Fe1 Hg2 O6 W1 in C2/m, #12 / r²SCAN+U / maximum local moment m$_{max}$ 3.77 μB / net magnetization 0.00 T / min(E$_{non}$-FM) − E$_{FM}$ -15 meV per magnetic atom
Ag1 Mn4 Pd1 in P4/mmm, #123 / DFT-r2SCAN / maximum local moment m$_{max}$ 3.97 μB / net magnetization 0.00 T / magnitude of the spin polarization at the Fermi level 0.0 % / min(E$_{non}$-FM) − E$_{FM}$ -294 meV per magnetic atom
F8 Mo1 Nb1 in Cmmm, #65 / DFT-r2SCAN / maximum local moment m$_{max}$ 1.44 μB / net magnetization 0.00 T / min(E$_{non}$-FM) − E$_{FM}$ -4 meV per magnetic atom
As1 Fe3 in Pm$\bar{3}$m, #221 / DFT-r2SCAN / maximum local moment m$_{max}$ 2.92 μB / net magnetization 1.97 T / magnitude of the spin polarization at the Fermi level 20 % / min(E$_{non}$-FM) − E$_{FM}$ 120 meV per magnetic atom
Ga2 Ni2 Ti1 V1 in P6$_{3}$/mmc, #194 / DFT-r2SCAN / maximum local moment m$_{max}$ 1.68 μB / net magnetization 0.00 T / magnitude of the spin polarization at the Fermi level 0.0 % / min(E$_{non}$-FM) − E$_{FM}$ -30 meV per magnetic atom
Cr1 O6 Os1 Sr2 in P2$_{1}$/m, #11 / r²SCAN+U / maximum local moment m$_{max}$ 2.29 μB / net magnetization 0.00 T / min(E$_{non}$-FM) − E$_{FM}$ -224 meV per magnetic atom; vs experiment: Cr1 O6 Os1 Sr2 (R-3): ordered moment = 2.03 μB (for Cr, give or take 0.3, at 2 K, by neutron diffraction, on a powder); Cr1 O6 Os1 Sr2 (R-3): saturation moment per atom = 0.022 μB (polycrystal, 4.5 K, vibrating-sample magnetometry up to 35 T)
Li2 Mn1 Sb1 in Fm$\bar{3}$m, #225 / DFT-PBE / maximum local moment m$_{max}$ 4.02 μB / net magnetization 0.75 T / magnitude of the spin polarization at the Fermi level 81 % / min(E$_{non}$-FM) − E$_{FM}$ 11 meV per magnetic atom
Gd1 Hg1 Pd2 in Fm$\bar{3}$m, #225 / DFT-PBE / maximum local moment m$_{max}$ 6.96 μB / net magnetization 0.00 T / magnitude of the spin polarization at the Fermi level 0.0 % / min(E$_{non}$-FM) − E$_{FM}$ -5 meV per magnetic atom
Co1 Na2 O3 in Cmc2$_{1}$, #36 / DFT-PBE / maximum local moment m$_{max}$ 2.46 μB / net magnetization 0.00 T / min(E$_{non}$-FM) − E$_{FM}$ -169 meV per magnetic atom
K1 Nb2 O4 in Pmm2, #25 / r²SCAN+rVV10 / maximum local moment m$_{max}$ 0.10 μB
tetragonal MnCuAs / DFT-r2SCAN / maximum local moment m$_{max}$ 3.97 μB / net magnetization 0.00 T / magnitude of the spin polarization at the Fermi level 0.0 % / min(E$_{non}$-FM) − E$_{FM}$ -155 meV per magnetic atom; vs experiment: MnCuAs (tetragonal Cu2Sb type, P4/nmm): ordered moment = 3.6 μB (film, for Mn, 300 K, neutron diffraction)
K$_{2}$V$_{3}$O$_{8}$ fresnoite / r²SCAN+rVV10 (remark: the magnetic order is undecided) / maximum local moment m$_{max}$ 0.61 μB / net magnetization 0.06 T / min(E$_{non}$-FM) − E$_{FM}$ 0.0 meV per magnetic atom; vs experiment: ordered moment = 0.72 μB (single crystal, for V, 1.6 K, single-crystal neutron diffraction)
RbFe2S3 in Cmcm / DFT-r2SCAN / maximum local moment m$_{max}$ 3.09 μB / net magnetization 0.00 T / min(E$_{non}$-FM) − E$_{FM}$ -531 meV per magnetic atom
La2MgMnO6 in P21/c / DFT-PBE / maximum local moment m$_{max}$ 2.39 μB / net magnetization 0.00 T / min(E$_{non}$-FM) − E$_{FM}$ -6 meV per magnetic atom
K3U4O12 in R-3m / r²SCAN+U (remark: the magnetic order is undecided) / maximum local moment m$_{max}$ 0.75 μB / net magnetization 0.09 T / min(E$_{non}$-FM) − E$_{FM}$ 0.0 meV per magnetic atom
Co2 Cs3 O5 in P2$_{1}$2$_{1}$2$_{1}$, #19 / r²SCAN+U / maximum local moment m$_{max}$ 2.88 μB / net magnetization 0.06 T / min(E$_{non}$-FM) − E$_{FM}$ -228 meV per magnetic atom
Li1 O5 V4 in I4/m, #87 / DFT-r2SCAN / maximum local moment m$_{max}$ 1.91 μB / net magnetization 0.00 T / magnitude of the spin polarization at the Fermi level 0.0 % / min(E$_{non}$-FM) − E$_{FM}$ -305 meV per magnetic atom
As1 Ir1 Mn1 in Pnma, #62 / DFT-r2SCAN / maximum local moment m$_{max}$ 3.97 μB / net magnetization 1.01 T / magnitude of the spin polarization at the Fermi level 4 %
Ca4 Fe1 O5 in C2/m, #12 / r²SCAN+U (remark: the magnetic order is undecided) / maximum local moment m$_{max}$ 3.55 μB / net magnetization 0.36 T / min(E$_{non}$-FM) − E$_{FM}$ 0.0 meV per magnetic atom
Fe3 Li4 Ni1 O8 in C2/m, #12 / r²SCAN+U / maximum local moment m$_{max}$ 3.98 μB / net magnetization 0.00 T / min(E$_{non}$-FM) − E$_{FM}$ -5 meV per magnetic atom
La5 Ni2 Sn1 in I4/mcm, #140 / DFT-r2SCAN (remark: the magnetic order is undecided) / maximum local moment m$_{max}$ 0.07 μB / net magnetization 0.02 T / magnitude of the spin polarization at the Fermi level 0.0 % / min(E$_{non}$-FM) − E$_{FM}$ 3.2 meV per magnetic atom
B1 Co2 in I4/mcm, #140 / DFT-r2SCAN / maximum local moment m$_{max}$ 1.43 μB / magnitude of the spin polarization at the Fermi level 47 % / min(E$_{non}$-FM) − E$_{FM}$ 46 meV per magnetic atom; vs experiment: ordered moment = 0.8 μB (tetragonal CuAl2-type, for Co)
O2 V1 in Pmn2$_{1}$, #31 / r²SCAN+U / maximum local moment m$_{max}$ 0.82 μB / net magnetization 0.39 T
Al1 Cr1 Mg1 O4 in P$\bar{4}$m2, #115 / r²SCANh / maximum local moment m$_{max}$ 2.43 μB / net magnetization 0.00 T / min(E$_{non}$-FM) − E$_{FM}$ -33 meV per magnetic atom
N3 Ta1 U1 in Cmcm, #63 / DFT-r2SCAN / maximum local moment m$_{max}$ 1.26 μB / net magnetization 0.00 T / min(E$_{non}$-FM) − E$_{FM}$ -44.9 meV per magnetic atom
Al1 Co3 Ga2 in P4/mmm, #123 / DFT-r2SCAN / maximum local moment m$_{max}$ 0.77 μB / net magnetization 0.00 T / magnitude of the spin polarization at the Fermi level 0.0 % / min(E$_{non}$-FM) − E$_{FM}$ -30 meV per magnetic atom
Mn1 Ni3 O4 in I4/mmm, #139 / r²SCAN+U / maximum local moment m$_{max}$ 4.16 μB / net magnetization 0.00 T / min(E$_{non}$-FM) − E$_{FM}$ -87 meV per magnetic atom
Co2 O5 Sr2 in Amm2, #38 / DFT-HSE06 / maximum local moment m$_{max}$ 2.90 μB / net magnetization 0.10 T / min(E$_{non}$-FM) − E$_{FM}$ -52 meV per magnetic atom; vs experiment: SrCoO2.5 (Ima2): ordered moment = 3.12 μB (for Co, give or take 0.13, the larger of two, on the octahedral site, at 10 K, by neutron diffraction, on a powder)
Cl6 Cu1 K2 Pd1 in P2$_{1}$, #4 / r²SCAN+rVV10 (remark: the magnetic order is undecided) / maximum local moment m$_{max}$ 0.58 μB / net magnetization 0.05 T / min(E$_{non}$-FM) − E$_{FM}$ 0.0 meV per magnetic atom
YScMgCd in F-43m / DFT-r2SCAN / maximum local moment m$_{max}$ 0.11 μB / net magnetization 0.03 T / magnitude of the spin polarization at the Fermi level 22 % / min(E$_{non}$-FM) − E$_{FM}$ 1 meV per magnetic atom
As2 U1 in P4/nmm, #129 / DFT-r2SCAN / maximum local moment m$_{max}$ 1.81 μB / net magnetization 0.00 T / magnitude of the spin polarization at the Fermi level 0.0 %; vs experiment: ordered moment = 1.61 μB (for U)
YFeGe2 in P21/m / DFT-r2SCAN / maximum local moment m$_{max}$ 1.77 μB / net magnetization 0.00 T / magnitude of the spin polarization at the Fermi level 0.0 % / min(E$_{non}$-FM) − E$_{FM}$ -68 meV per magnetic atom